Computed values

formula; symmetry; system; lab value; method; volume [Å³/atom]
BaSrY2S5; P4/mmm; -; -; DFT (r2SCAN); 28.7
WBi; P4/nmm; -; -; r2SCAN+rVV10; 23.9
YNbO3; Pma2, no. 28; -; -; DFT (r2SCAN); 12.7
LaSi3As5; P2_1, no. 4; -; -; r2SCAN+rVV10; 23.1
dicopper telluride (Cu2Te); P2_1/c, no. 14; -; -; r2SCAN+rVV10; 18.8
Te2Se2O3; P1; -; -; r2SCAN+rVV10; 21.2
Ba2ZnAs2; Ibam, no. 72; -; volume 30.14 Å³/atom (200 K, diffraction); DFT (r2SCAN); 30.7
Cs3MnI5; I4/mcm, no. 140; -; -; r2SCAN+U+rVV10; 46.3
RbAgSnBi2; I-4m2, no. 119; -; -; DFT (r2SCAN); 34.0
Ag5(HF2)2F8; C2/m, no. 12; -; -; DFT (r2SCAN); 12.9
Co2Al2Si3; P-1, no. 2; -; -; DFT (r2SCAN); 14.2
Fe4CoPd3; Im-3m, no. 229; -; -; DFT (r2SCAN); 13.4
Nb2Cu2B; P2_1/m, no. 11; -; -; DFT (r2SCAN); 12.9
Hg2ZnTe3; Cc, no. 9; -; -; r2SCAN+rVV10; 32.3
GaTa3N6; P-1, no. 2; -; -; DFT (r2SCAN); 14.1
LaCuZrN2; P2_1/m, no. 11; -; -; DFT (r2SCAN); 14.2
nickel tantalate (NiTa2O6); Pnnm, no. 58; -; NiTa2O6 (P42/mnm): volume 11.33 Å³/atom (diffraction); r2SCAN+U; 11.4
Zr4C3; I4132; -; -; DFT (r2SCAN); 15.0
Sc2SnO5; P2_1/c, no. 14; no spin; -; DFT (r2SCAN); 11.8
Sb2Po2Te; R-3m, no. 166; -; -; r2SCAN+rVV10; 34.1
Cu2Be2O5; Pm; -; -; DFT (r2SCAN); 9.3
BaSr2Tc3O9; Imma, no. 74; -; -; hybrid DFT (HSE06); 12.5
WSeF2; P42_12, no. 90; no spin; -; r2SCAN+U+rVV10; 19.4
Na2Mn2GeTe5; Pnma; -; -; DFT (r2SCAN); 34.6